Calculated properties

When tetragonal Mg2PoTe in I-42d is calculated with r²SCAN+rVV10, the net spin moment is 0.00 Bohr magnetons per atom.

When cubic ScPd in Pm-3m is calculated with r²SCAN, the surface energy of the most stable facet and termination is 1.29 J m-2 and the work function Φ for the most stable facet and termination is 3.60 eV.

We ran r²SCAN+rVV10 on orthorhombic Ag2PdCl4 in Cmce and found that its theoretical bandgap is 1.05 eV.

When rhombohedral BiI3 in R-3 is calculated with r²SCAN+rVV10, the formation energy from the elements is -0.51 eV/atom. When it is measured, the formation enthalpy is -151 kJ/mol (298 K).

We ran r²SCAN+rVV10 on LiNbO3-type MgSnO3 and found that its electron effective mass is 0.33 m0.

We ran r²SCAN on the cubic CaAcNi4(110) surface in F-43m (spin-unpolarized) and found that its work function φ is 2.40 eV.

When a cubic (3C) GaInN2 layer with a thickness of 20 µm and a doping density of 2 × 10¹⁵ cm⁻³ is calculated with PBE bands corrected to HSE06 with PBE electron-phonon scattering, in energy-diffusion and device equations, the BV is 674 V.

When monoclinic Sr2ThC6 in C2/c is calculated with r²SCAN+rVV10, the theoretical bandgap is 0.00 eV.

When BaRhIrSb2 in I-4m2 is calculated with r²SCAN+rVV10, the calculated density is 9.16 g/cm^3, the formation energy ΔE_cp relative to the most competing phases is 51 meV/atom, the cohesion energy is 4.91 eV/atom and the electronic density of states at the Fermi level N(E_F) is 0.52 per eV per atom.

When BN in Fmm2 is calculated with r²SCAN+D4, the atomic volume is 9.0 Å3/atom. Measurements on BN (F-43m) find a volume of 5.91 Å³/atom (diffraction).

We ran HSE06 on orthorhombic Rb2Sn2O3 in Pmma and found that its theoretical bandgap is 2.15 eV.

When the (001) surface of NaHf4P5 in C2/m is calculated with r²SCAN, the work function φ is 2.90 eV.

When trigonal BaLa2Au3Ge3 in P3m1 is calculated with PBE, the atomic volume is 25.7 Å3/atom.

When TaNb4Te3S in Cm is calculated with r²SCAN+rVV10, the calculated density is 8.76 g/cm^3, the formation energy ΔE_cp relative to the most competing phases is 69 meV/atom, the cohesion energy is 5.65 eV/atom and the electronic density of states at the Fermi level N(E_F) is 0.53 per eV per atom.

We ran PBEsol on hexagonal ZrBe2 in P6/mmm and found that its net spin moment is 0.00 Bohr magnetons per atom.

When scheelite-type BaMoO4 in I4_1/a is calculated with r²SCAN, the atomic volume is 16.8 Å3/atom. Experimentally, BaMoO4 (I41/a) has a volume of 16.67 Å³/atom (298 K, diffraction).

When C15 SmRu2 is calculated with r²SCAN (remark: 4f moments left out; the magnetic order is undecided), the largest atomic magnetic moment is 0.22 μB, the μ_0M_s is 0.08 T, the abs(P(E_F)) is 44 % and the energy of the lowest non-ferromagnetic order relative to the ferromagnetic state is 4 meV per magnetic atom.

We ran r²SCAN+rVV10 on cubic Ca3PI3 in Pm-3m and found that its net spin moment is 0.00 Bohr magnetons per atom.

When 2H-SiC in P6_3mc is calculated with r²SCAN, the theoretical bandgap is 2.65 eV. In experiments on SiC (P63mc), the band gap is 3.3 eV (2H).

When the cubic LuIrBi(111) surface in F-43m is calculated with r²SCAN+rVV10, the E_surf is 1.29 J m-2.

We ran PBE on the tetragonal BaIrSi3(100) surface in I4mm and found that its E_surf is 0.88 J m-2.

When ZrSi2-type HfSi2 is calculated with r²SCAN, the net spin moment is 0.00 Bohr magnetons per atom.

We ran RPBE on the L21 YPd2Sn(110) surface and found that its CO adsorption energy (RPBE) is -1.02 eV.

When orthorhombic Na2PtO2 in Immm is calculated with r²SCAN, the bulk modulus is 79 GPa.